manganese(II) iodide (space group C2/m) by LDA → maximum local spin moment 4.165 μB [experiment: MnI2 (trigonal, P-3m1): ordered moment 4.6 μB (for Mn, 1.3 K)]
K2Mn2Ta4O13 (space group C2/m) by PBE+U → maximum local spin moment 4.600 μB
BaFe2HfO6 (space group R3) by GGA-PBEsol → maximum local spin moment 3.664 μB
calcite-type nickel carbonate, +3% [11-20]/[1-100] shear strain by GGA-PBEsol → maximum local spin moment 1.508 μB, E_strain 2.481 meV atom⁻¹, shear component of the stress tensor 3.018 GPa [experiment: NiCO3 (R-3c): ordered moment 1.9 μB (for Ni, at 4.5 K, by neutron diffraction, on a powder)]